Computed values

Sb2SeTe2 [Pm]; HSE06@PBE (remark: doubtful: the gap is so narrow that the bands may be crossed or inverted); calculated band gap: 0.07 eV; vs measured: Sb2SeTe2 (alloy, R-3m): band gap = 0.24 eV (300 K, infrared transmission)
ordered Zr0.75Ti0.25N [Pm-3m], neutral missing titanium atom (VTi), cell size N_atoms = 32; DFT-PBEsol; density of states within about 0.4 eV of the Fermi level: 0.360 states/eV per atom
pyrite-type PdSe2; DFT-PBEsol; volume: 19.4 Å³/atom; vs measured: PdSe2 (Pbca): volume = 21.20 Å³/atom (diffraction)
AlCu4 (10-11) surface [R-3m], 4.5 Å thick; DFT-PBEsol; mean distance to the nearest neighbour: 2.426 Å; distance between the film's outermost nuclei: 3.314 Å; shortest distance between two atoms: 2.421 Å
Sn2ZnNi [P-3m1], -2% biaxial strain in the (0001) plane; DFT-PBEsol; density of states within about 0.4 eV of the Fermi level: 0.394 states/eV per atom
NbTaO5 [Pmc21]; DFT-PBEsol; lattice constant a: 3.557 Å; lattice constant b: 11.98 Å; lattice constant c: 5.677 Å
Nb2CN (100) surface [Imm2], 9.0 Å thick; DFT-PBE; surface energy: 2.65 J/m2
alpha-GaAgO2; DFT (LDA); calculated band gap: 0.55 eV; vs measured: band gap = 2.38 eV (α, delafossite)
Ni4PtPdFe2 [Pmm2]; DFT-PBEsol; volume: 11.9 Å³/atom
Sb2STe2, free-standing 2D crystal; DFT-PBE; calculated widest gap near the Fermi level: 0.789 eV; calculated gap between filled and empty levels: 0.789 eV
NiCu [C2/m], (001) surface, 4.2 Å film; AM05; work function: 4.59 eV
MgB2TiO6 [R-3]; revPBE; calculated widest gap near the Fermi level: 2.914 eV; calculated gap between filled and empty levels: 2.914 eV
WSe2, niobium-on-tungsten substitution (NbW) in a sheet, x_Nb = 6.25%; DFT-PBE; calculated widest gap near the Fermi level: 1.700 eV; calculated gap between filled and empty levels: 0.000 eV
RhLi4H4 (001) surface [I4/m], 6.1 Å thick; DFT-PBEsol; surface energy: 0.72 J/m2
K3P (0001) surface [P63/mmc], 15.2 Å thick; hybrid DFT (HSE06); electron affinity: 1.66 eV
BiSbSe2Te, free-standing 2D crystal; SCAN; ionization energy: 5.87 eV
Hf2SSe2Te [P3m1]; PBE+D3(BJ); bulk modulus: 33 GPa
TiSiC2 [P3m1], tantalum-on-titanium substitution (TaTi) (site 1 of 2), sublattice concentration 1/8; DFT-PBEsol (remark: doubtful); net spin moment of the cell: 0.063 μB; largest spin moment on one atom: 0.006 μB
ordered W0.5Mo0.5Se2 [P-6m2], neutral molybdenum-on-tungsten antisite (MoW), in-plane strain: +3% biaxial, plane: (0001), cell size: 24 atoms, μ_i = μ_i(pure element); PET-OMat-S+D3(BJ) (machine-learned potential); defect formation energy: -0.38 eV
willemite-II Si3N4, neutral missing silicon atom (VSi), supercell size: 28 atoms, chemical potential limit: Si-rich; DFT (r2SCAN) (remark: doubtful: it includes the strain energy of another functional's geometry); defect formation energy: 10.42 eV
AlLaO3 [Imma], calcium-on-lanthanum substitution (CaLa), x_Ca = 25%; DFT (r2SCAN); calculated widest gap near the Fermi level: 4.412 eV; calculated gap between filled and empty levels: 0.000 eV; vs measured: undoped AlLaO3 (perovskite): band gap = 5.6 eV (d-state bandgap)
ordered Si0.75Ge0.25 [Imm2], phosphorus-on-germanium substitution (PGe), sublattice concentration 1/8; DFT (r2SCAN); substitution energy: 0.28 eV
Ni3PdSi4 [Pm]; DFT-PBEsol; density of states within about 0.4 eV of the Fermi level: 0.283 states/eV per atom
ZnHgSeTe (11-20) surface [R3m], 4.3 Å thick; DFT (r2SCAN); ionization energy: 5.56 eV